Fe3Co2Ni (P-3m1, #164), ε_biax = +2.25% in the (0001) plane by DFT-PBEsol => volume per atom 11.3 Å3/atom
CsPbF2I (Pmmm, #47) by PET-MAD-S 1.6 (machine-learned potential) (remark: without LO-TO splitting) => highest optical phonon frequency at Γ 277 cm-1
Zn2SSe (Amm2) by DFT (LDA) => DOS within ~0.2 eV of E_F 0.166 states/eV per atom, Fermi-surface average of v_F 3.458 10⁵ m/s
CsAuBr2Cl (Cm), +2% biaxial strain in the (100) plane, other dimensions held by PET-OMat-S+D3(BJ) (machine-learned potential) => energy difference ΔE with respect to the unstrained lattice 2.717 meV/atom, mean in-plane stress (negative in compression) 0.619 GPa
TaNbC (P3m1) by LDA (VWN) => calculated band gap E_g 0.00 eV
fluorite-type CoSi2 (Fm-3m) by DFT (LDA) => volume per atom 12.3 Å3/atom [observed: volume = 12.87 Å³/atom (diffraction)]
In3PAsSb (Cm, #8), [100] axis strained uniaxially by +3% by DFT-PBEsol => energy difference ΔE with respect to the unstrained lattice 6.226 meV/atom, uniaxial tensile stress (negative in compression) 2.463 GPa
L10 NiZn (P4/mmm) by DFT-PBEsol (remark: doubtful: it includes the strain energy of another functional's geometry) => E − E(CsCl-type) -15.67 meV/atom
In3Ga5Se8, sheet by HSE06@PBE (remark: doubtful) => ionisation energy 6.21 eV
ordered In0.6Ga0.4Sb (Cm, #8), [100] axis strained uniaxially by -2.4% by PET-MAD-S 1.6+D3(BJ) (machine-learned potential) => energy difference ΔE with respect to the unstrained lattice 4.263 meV/atom, uniaxial tensile stress (negative in compression) -1.781 GPa
rock salt sodium hydride by PBE+D4 => calculated direct gap E_g,dir 4.670 eV
ordered Ga0.5Al0.5As0.5Sb0.5 (P3m1, #156), shear strain of +3.6% between the [1-100] and [0001] directions by PET-OMAD-S (machine-learned potential) => energy difference ΔE with respect to the unstrained lattice 2.740 meV/atom, shear stress 0.939 GPa
Al3PAsSb (P3m1, #156), [11-20] axis strained uniaxially by +2% by DFT-PBE => strain averaged over the two transverse directions -0.482 %
hexagonal diamond silicon by rev-vdW-DF2 (remark: without LO-TO splitting) => highest optical phonon frequency at Γ 501 cm-1 [observed: highest zone-centre phonon = 516 cm⁻¹ (4-layer polytype, powder, Raman at room temperature)]
ordered SnS0.5Te0.25Se0.25 (Pm, #6) by rVV10 => reciprocal of the direction-averaged inverse hole effective mass 0.625 mₑ, arithmetic mean of the Voigt and Reuss shear moduli 14.87 GPa, VRH Young's modulus 38.00 GPa, Poisson's ratio (Hill) 0.278
Ca6BiSbN2 (Fm-3m, #225) by DFT-PBEsol (remark: without LO-TO splitting) => highest optical phonon frequency at Γ 417 cm-1